Crystal & Symmetry & System & Method & Remark & Result & experimental value \\
\hline
Sr3Hf2PbO9 & P-3m1 & - & PBEsol0 & - & calculated band-gap energy 5.82 eV & - \\
ScPdCuGe2 & I-4m2 & -1.2% biaxial strain in the (001) plane & SevenNet-l3i5 (machine-learned potential) & - & volume per atom 16.5 Å³ per atom & - \\
W5Pt & Cmmm & - & r²SCAN & - & frequency of the lowest Γ-point optical mode (negative values denote imaginary frequencies) 39.89 cm-1 & - \\
PdPt3Te4 & C2/m & - & HSE & - & volume per atom 21.5 Å³ per atom & - \\
LaScNi2Sn2 & P-3m1 & - & r²SCAN & - & DOS within ~0.2 eV of E_F 0.428 states/eV per atom; Drude ħω_p (rms average over x, y and z) 3.625 eV; Drude ħω_p (ab-plane component) 3.726 eV; c-axis Drude plasma frequency 3.412 eV; directionally averaged resistivity–mean free path product 19.42 10⁻¹⁶ Ω m²; (ρλ)_ab 18.61 10⁻¹⁶ Ω m² & - \\
Fr2LiTl3Cl6 & Amm2 & - & GGA-PBEsol & without LO-TO splitting & top zone-centre optical mode 404 cm-1 & - \\
Y2S3 & C2/c & - & vdW-DF3-opt1 & - & volume per atom 25.0 Å³ per atom & Y2S3 (P21/m): volume = 23.57 Å³/atom (293 K, diffraction) \\
CdZn3Se3Te & P3m1 & - & MN15-L & - & directionally averaged hole effective mass (harmonic mean) 0.316 m0 & - \\
MgCu2SiSe3Te & Cm & - & SevenNet-l3i5 (machine-learned potential) & without LO-TO splitting & top zone-centre optical mode 384 cm-1 & - \\
dhcp Pd & P63/mmc & -0.8% uniaxial strain along [11-20] & GGA-PBEsol & - & DOS within ~0.2 eV of E_F 2.129 states/eV per atom; mean Fermi velocity ⟨v_F⟩ 2.425 10⁵ m/s; elastic strain energy 0.403 meV atom⁻¹; longitudinal stress in uniaxial tension (+) or compression (−) -1.304 GPa & - \\
Ti2TaW3 & Cmmm & - & GGA-PBEsol & - & frequency of the lowest Γ-point optical mode (negative values denote imaginary frequencies) 92.17 cm-1 & - \\
PtIn2 & Fm-3m & +2.4% biaxial strain in the (111) plane, other dimensions held & GGA-PBEsol & - & frequency of the lowest Γ-point optical mode (negative values denote imaginary frequencies) 119.0 cm-1 & - \\